Calculated properties

A 2D slab of Ge$_2$SSe in P2$_1$/m, monoclinic (3L) was studied in PBE0@PBE, where its calculated smallest direct gap equals 2.167 eV. Experiment gives bulk Ge2SSe (alloy, Pnma) a smallest direct gap of 1.38 eV (polarised absorption and photoreflectance).